Within DFT-PBEsol, rutile-type ZrO2 in P42/mnm (window: 120 400) is found to have a scattering efficiency of the strongest Raman line between 120 and 400 cm⁻¹ of 0.0 10⁻⁹ per cm and steradian, a scattering efficiency of all the Raman lines between 120 and 400 cm⁻¹, longitudinal ones aside of 0.0 10⁻⁹ per cm and steradian and a highest vibration at Γ, without the longitudinal shift of 767 cm⁻¹. Measurements on ZrO2 (monoclinic, P21/c) find a highest zone-centre phonon of 753 cm⁻¹ (powder, Raman spectroscopy).